Task: estimate the GLLB-SC result for tetragonal Si2CGe (I-42d) ((001) in-plane biaxial strain of -1%).
Answer: calculated smallest direct gap 1.198 eV

Task: estimate the HSE06 result for In2Ga3PAs4 (R3m).
Answer: calculated smallest direct gap 0.826 eV

Q: What does HSE06@PBE give for rhombohedral Al2CS (R3m) ((0001) in-plane biaxial strain of -1%)?
A: The calculated smallest direct gap is 2.737 eV.

Task: estimate the PBE0@PBE result for monoclinic Zr2As3PS12 (Pm) (sheared by +2.25% between the [001] and [010] axes).
Answer: calculated smallest direct gap 2.677 eV

Q: What does r2SCAN give for monoclinic Mg2Cd2SeTe3 (Cm) (ε_[001] = +1.6%, uniaxial)?
A: The calculated smallest direct gap is 1.708 eV.

Task: estimate the PBE0@PBE result for a sheet of Pd2TeSeS2.
Answer: calculated smallest direct gap 3.026 eV

Task: estimate the SCAN result for spinel AgIn5S8 ((001) in-plane biaxial strain of +2%).
Answer: calculated smallest direct gap 0.381 eV

Task: estimate the PBE result for monoclinic Pb3CdSe4 (C2/m) (+3% (100) biaxial strain, out-of-plane dimension fixed).
Answer: calculated smallest direct gap 0.973 eV

Task: estimate the HSE06@PBE result for tetragonal cadmium germanium phosphide (I-42d) (cell parameters taken from ZnGeP2).
Answer: calculated smallest direct gap 2.162 eV
Experimentally, unstrained CdGeP2 (I-42d) has a band gap of 1.72 eV.

Task: estimate the GW (G0W0@PBE) result for trigonal YLuO3 (P3m1) (remark: doubtful).
Answer: calculated smallest direct gap 4.419 eV

Task: estimate the MS2 result for 4H-silicon carbide.
Answer: calculated smallest direct gap 3.683 eV
In experiments on SiC (3C, F-43m), the smallest direct gap is 6.0 eV (298 K).

Q: What does WC give for hexagonal BaSrPt2O6 (P-6m2)?
A: The calculated smallest direct gap is 1.893 eV.

Task: estimate the HSE06@PBE result for Na5InSe2S2 (P21).
Answer: calculated smallest direct gap 2.648 eV

Q: What does HSE06@PBE give for orthorhombic W3MoO12 (Pmm2)?
A: The calculated smallest direct gap is 2.009 eV.

Task: estimate the PBE0 result for La3Ti2N3O4 (I-4m2).
Answer: calculated smallest direct gap 2.979 eV

Task: estimate the PBE0@PBE result for MgZn3O4 (P3m1) (-2% uniaxial strain along [0001]).
Answer: calculated smallest direct gap 3.778 eV
In experiments on Mg0.25Zn0.75O (alloy, wurtzite, P63mc), the band gap is 3.8 eV (film, 300 K, optical absorption).

Task: estimate the PBEsol result for 4H-ZnS (P63mc) (+1.6% biaxial strain in the (0001) plane, other dimensions held).
Answer: calculated smallest direct gap 1.978 eV
Measurements on unstrained ZnS (4H, P63mc) find a band gap of 3.85 eV.

Q: What does optB86b-vdW give for monoclinic MgHg3ZnTe5 (Cm) (remark: doubtful: the gap is so narrow that the bands may be crossed or inverted)?
A: The calculated smallest direct gap is 0.077 eV.

Task: estimate the PBE result for tetragonal SrPbTi2O6 (P4mm) (under 2.5 GPa pressure).
Answer: calculated smallest direct gap 2.095 eV

Q: What does WC give for Sc2InGaN4 (Cmmm)?
A: The calculated smallest direct gap is 0.633 eV.

Task: estimate the GW (G0W0@PBE) result for trigonal lithium zirconium nitride (P-3m1) (ε_[11-20] = -1.5%, uniaxial).
Answer: calculated smallest direct gap 3.167 eV

Q: What does PBEsol give for indium phosphide?
A: The calculated smallest direct gap is 0.570 eV.
Experiment gives it a band gap of 1.35 eV (300 K).

Q: What does r²SCAN+rVV10 give for SnMgO2 (P4mm)?
A: The calculated smallest direct gap is 2.414 eV.

Q: What does PBE0@PBE give for zinc blende hafnium carbide (remark: doubtful: the step to a band edge, which was taken from another method's bands, may not hold here)?
A: The calculated smallest direct gap is 1.668 eV.